Relaxed structures from a DFT study of BP (F-43m) with Si on 3.12% of the P sites (1.3×10²¹ cm⁻³); periodic array of neutral dopants, at the undoped r2SCAN lattice

They can include metastable forms, forms that only their symmetry keeps from distorting, and reference structures, such as a clean host or a free molecule. Many lattices were held, and may come from another functional.

A doped cell (32 B, 31 P and 1 Si atoms), relaxed in r2SCAN on the undoped crystal's lattice:
64
Lattice="9.0723 0 0 0 9.0723 0 0 0 9.0723" pbc="T T T"
B 9.069 0.004 0.007
B 2.271 2.267 -0.001
B 6.804 2.268 0.007
B 4.536 4.537 0.005
B 2.265 6.808 0.005
B 6.806 6.802 -0.001
P 1.132 1.145 1.137
P 5.669 1.126 1.138
P 3.401 3.402 1.14
P 7.946 3.404 1.137
P 1.131 5.673 1.139
P 5.671 5.672 1.14
P 3.4 7.942 1.139
P 7.928 7.941 1.137
B 0.025 2.296 2.245
B 6.777 9.048 2.245
B 2.263 0.004 2.273
B 4.538 2.268 2.273
B 2.271 4.542 2.275
B 6.805 4.534 2.273
B 4.53 6.802 2.275
B 9.069 6.81 2.273
P 3.401 1.136 3.406
Si 7.937 1.136 3.405
P 1.132 3.404 3.396
P 5.669 3.404 3.415
P 3.401 5.672 3.406
P 7.937 5.672 3.406
P 1.132 7.94 3.414
P 5.669 7.941 3.396
B 4.538 0.004 4.538
B 2.263 2.268 4.538
B 4.531 4.542 4.536
B 9.069 4.534 4.538
B 2.271 6.802 4.536
B 6.805 6.81 4.538
B 6.776 2.296 4.565
B 0.025 9.048 4.565
P 1.132 1.126 5.673
P 5.669 1.145 5.673
P 3.4 3.402 5.672
P 7.928 3.404 5.673
P 1.131 5.672 5.672
P 5.671 5.673 5.672
P 3.401 7.942 5.672
P 7.947 7.941 5.673
B 2.271 0.006 6.812
B 6.805 0.004 6.804
B 4.531 2.266 6.812
B 9.069 2.268 6.804
B 2.265 4.537 6.806
B 6.807 4.542 6.812
B 4.536 6.808 6.806
B 9.067 6.802 6.812
P 3.401 1.136 7.942
P 7.937 1.136 7.942
P 1.13 3.402 7.941
P 5.671 3.402 7.942
P 3.401 5.672 7.942
P 7.937 5.672 7.942
P 1.131 7.942 7.942
P 5.671 7.942 7.941
B 4.53 0.006 9.071
B 9.067 4.542 9.071
